DFT results

With r²SCAN, we obtain for orthorhombic O4SrTlV in P212121 a volume of 15.9 Å³ per atom. Experiment gives it a volume of 15.83 Å³/atom (diffraction).
Calculations on Cu2BeSnTe4 in I-42m with r2SCAN+rVV10 yield a volume of 26.6 Å³ per atom.
Calculations on rhombohedral F6GaGd in R-3 with r²SCAN yield a volume of 15.2 Å³ per atom.
With r²SCAN, we obtain for monoclinic Na4P2S6 in C2/m a volume of 22.5 Å³ per atom.
Calculations on trigonal Ir2NaO6 in P-31m with r²SCAN yield a volume of 13.0 Å³ per atom.
Calculations on Cu32MgHg15O64 in I-4 with GGA-PBEsol yield a volume of 10.9 Å³ per atom.
With r²SCAN, we obtain for triclinic Hf2N2O in P1 a volume of 12.7 Å³ per atom.
Calculations on monoclinic Nb3O8Rb in P21/m with r²SCAN yield a volume of 15.8 Å³ per atom.
Calculations on TiGe16Si15S48 in P1 with r2SCAN+D4 yield a volume of 23.5 Å³ per atom.
With r²SCAN, we obtain for tetragonal Ba3ClFIn2O5 in I4mm a volume of 18.7 Å³ per atom.
Calculations on tetragonal AlFe5Mn2 in P4/mmm with r²SCAN yield a volume of 12.2 Å³ per atom.
With r²SCAN, we obtain for monoclinic Ac7Rh5 in C2/m a volume of 30.8 Å³ per atom.
Calculations on thortveitite (O7Sc2Si2) in C2/m with r²SCAN yield a volume of 11.5 Å³ per atom. In the lab, it shows a volume of 11.47 Å³/atom (diffraction).
With r²SCAN, we obtain for Sc2(HPO3)3 in Pnma a volume of 11.7 Å³ per atom. Experiment gives Sc2(HPO3)3 (P63/m) a volume of 13.52 Å³/atom (293 K, diffraction).
With r²SCAN, we obtain for cubic Cu4GdLi in F-43m a volume of 15.0 Å³ per atom.
Calculations on monoclinic Al2InSb3 in Cc with HSEsol yield a volume of 30.3 Å³ per atom.
Calculations on rhombohedral Ag17CdPt9 in R3m (no spin) with r²SCAN yield a volume of 16.4 Å³ per atom.
With r²SCAN, we obtain for orthorhombic Ca3Cu4 in Cmcm a volume of 20.9 Å³ per atom.
With r2SCAN+rVV10, we obtain for orthorhombic N4TaY3 in Cmmm a volume of 13.2 Å³ per atom.
With r²SCAN, we obtain for tetragonal GeS4Zn2 in I-4 a volume of 20.7 Å³ per atom.
With r²SCAN, we obtain for orthorhombic Al2Mo in Fddd a volume of 15.2 Å³ per atom.
With r2SCAN+rVV10, we obtain for rhombohedral AsSiTe3 in R-3 a volume of 29.7 Å³ per atom.
With r2SCAN+rVV10, we obtain for tetragonal SbSc4Te3 in I4/mmm a volume of 25.2 Å³ per atom.
Calculations on monoclinic HfO2 in Cc (no spin) with r²SCAN yield a volume of 11.3 Å³ per atom. In the lab, HfO2 (P21/c) shows a volume of 11.53 Å³/atom (diffraction).